Computed values

r2SCAN+rVV10 run on BaSi (Cmcm), non-spin-polarized finished: E_form = -0.56 eV per atom; vs experiment: BaSi (Cmcm): formation enthalpy -100.2 kJ/mol (powder, Knudsen effusion vapour pressures)
r2SCAN+rVV10 run on BaCuGe (P6₃/mmc) finished: E_form = -0.41 eV per atom
r2SCAN run on ThAsSe (P4/nmm) finished: E_form = -1.64 eV per atom
r2SCAN run on GdScO₃ (Pnma) finished: E_form = -3.80 eV per atom
r2SCAN run on TcNi3Ge4 (Pm) finished: E_form = -0.21 eV per atom
r2SCAN run on SrNi₂B₂C (I4/mmm) finished: E_form = -0.27 eV per atom
r2SCAN run on Rb₂CF₆ (P-4) finished: E_form = -2.35 eV per atom
vdW-DF3-opt2 run on As4XeKrO6 (P1) finished: E_form = -1.09 eV per atom
r2SCAN run on InTaN₂ (R-3m) finished: E_form = -0.77 eV per atom
r2SCAN+rVV10 run on cubic ZrO2 (Fm-3m) finished: E_form = -3.76 eV per atom; vs experiment: ZrO2 (baddeleyite, P21/c): formation enthalpy -258.2 kcal/mol, or -3.732 eV/atom
r2SCAN+rVV10 run on UV₂O₈ (C2/m) finished: E_form = -2.73 eV per atom
r2SCAN run on Li₂Po (Fm-3m) finished: E_form = -1.01 eV per atom